Computed values

According to r2SCAN meta-GGA, PbBiScTe4 (space group I-4m2) has a cell volume per atom of 34.8 Å³/atom.
According to DFT (PBEsol), CdHgTe<sub>2</sub> (space group R3m) has a cell volume per atom of 34.2 Å³/atom.
According to MACE-MPA-0 (machine-learned potential), Cu<sub>4</sub>P<sub>10</sub>Pb (space group R3m) has a cell volume per atom of 18.7 Å³/atom.
At the MACE-MPA-0 (machine-learned potential) level, rock-salt LiBr (space group Fm-3m) shows a cell volume per atom of 21.1 Å³/atom. As measured, it has a volume of 20.81 Å³/atom (diffraction).
According to r2SCAN meta-GGA, CsCl-type BeNi has a cell volume per atom of 8.7 Å³/atom.
According to r2SCAN meta-GGA, disilver carbonate (Ag<sub>2</sub>CO<sub>3</sub>) (space group P6<sub>3</sub>/mmc) has a cell volume per atom of 13.5 Å³/atom. Experiment gives Ag2CO3 (P21/m) a volume of 12.57 Å³/atom (diffraction).
At the DFT (PBEsol) level, TaVO5 (space group Cmcm) (at 6 GPa) shows a cell volume per atom of 14.6 Å³/atom. In the lab, TaVO5 (Pnma) at ambient pressure shows a volume of 16.19 Å³/atom (diffraction).
At the DFT (PBEsol) level, FeMoP (space group Pnma) (+1% uniaxial strain along [001]) shows a cell volume per atom of 11.8 Å³/atom.
According to DFT (PBE), Ba2TiTaO6 (space group P4/mmm) has a cell volume per atom of 13.6 Å³/atom.
At the DFT (PBE) level, Ti3Hf3N8 (space group Imm2) shows a cell volume per atom of 12.3 Å³/atom.
According to PET-MAD-S 1.6 (machine-learned potential), AuBr<sub>6</sub>GaRb<sub>2</sub> (space group Fm-3m) has a cell volume per atom of 30.8 Å³/atom.
At the DFT (PBEsol) level, Al<sub>2</sub>BaO<sub>6</sub>Zr (space group P4/mmm) shows a cell volume per atom of 10.4 Å³/atom.
At the DFT (PBEsol) level, Sc2GaN3 (space group Immm) (at 5 GPa) shows a cell volume per atom of 10.5 Å³/atom.
At the PET-OMAD-S (machine-learned potential) level, KLiH2S2 (space group P-4m2) shows a cell volume per atom of 19.5 Å³/atom.
According to PET-MAD-S 1.6 (machine-learned potential), AuIrTi<sub>6</sub> (space group Pm-3) (-1.5% uniaxial strain along [001]) has a cell volume per atom of 16.1 Å³/atom.
According to r2SCAN meta-GGA, SnZr<sub>3</sub> (space group Fm-3m) has a cell volume per atom of 22.1 Å³/atom. In experiments on SnZr3 (Pm-3n), the volume is 22.31 Å³/atom (diffraction).
According to rev-vdW-DF2, AlB<sub>3</sub>N<sub>4</sub> (space group Pmm2) (at 3 GPa) has a cell volume per atom of 9.1 Å³/atom.
At the DFT (PBEsol) level, Al<sub>4</sub>As<sub>3</sub>Sb (space group P-43m) (+0.75% biaxial strain in the (001) plane) shows a cell volume per atom of 24.6 Å³/atom.
According to DFT (PBE), AlGa<sub>5</sub>N<sub>6</sub> (space group P31m) has a cell volume per atom of 11.6 Å³/atom.
According to PET-OMat-S (machine-learned potential), N<sub>2</sub>VZr (space group R-3m) (at 6 GPa) has a cell volume per atom of 10.3 Å³/atom.
According to PET-OMat-S (machine-learned potential), trinickel boride (Ni<sub>3</sub>B) (space group Pnma) (+2.4% uniaxial strain along [010]) has a cell volume per atom of 9.5 Å³/atom. When unstrained Ni3B (Pnma) is measured, the volume is 9.48 Å³/atom (293 K, diffraction).
According to DFT (PBEsol), As<sub>6</sub>Ga<sub>5</sub>Sb (space group P31m) has a cell volume per atom of 24.2 Å³/atom.
At the PET-OMat-S (machine-learned potential) level, NbW6 (space group Fmmm) (+0.5% uniaxial strain along [001]) shows a cell volume per atom of 16.5 Å³/atom.
At the DFT (PBEsol) level, Sb<sub>2</sub>SeTe<sub>2</sub> (space group C2/m) (+1.5% biaxial strain in the (001) plane) shows a cell volume per atom of 30.3 Å³/atom. Experimentally, unstrained Sb2SeTe2 (R-3m) has a volume of 30.32 Å³/atom (302 K, diffraction).